Simulation summary

MACE-MPA-0 (machine-learned potential) run on PbZnSi [P6_3/mmc, #194] finished: lowest optical phonon at the zone centre (negative if imaginary) = -58.59 cm⁻¹
PBE run on SnZr2SrBa2O9 [P3m1, #156], at 12 GPa finished: change in volume = -6.744 %
r²SCAN run on Pb3GeSe4, two-dimensional structure (remark: doubtful: it includes the strain energy of another functional's geometry) finished: energy of formation = -0.25 eV per atom
PBEsol run on InLiCs2Cl6 [P4/mmm, #123], +2.4% uniaxial strain along [110] finished: energy relative to the unstrained cell = 1.828 meV/atom, uniaxial stress, positive in tension = 0.905 GPa
optB88-vdW run on AlGa2N3 [P6_3mc, #186] finished: hole mass (harmonic mean over directions) = 0.547 m_e
vdW-DF-C09 run on PtNbS4, two-dimensional structure, +1.2% biaxial strain in its plane finished: work function = 5.31 eV
LDA run on α-lead monoxide finished: calculated band gap = 1.23 eV [experiment: band gap = 1.94 eV (an indirect gap, at 300 K, by optical absorption, on a single crystal)]
PBE run on tetragonal Nb4N3 finished: density of states within about 0.2 eV of the Fermi level = 0.402 states/eV per atom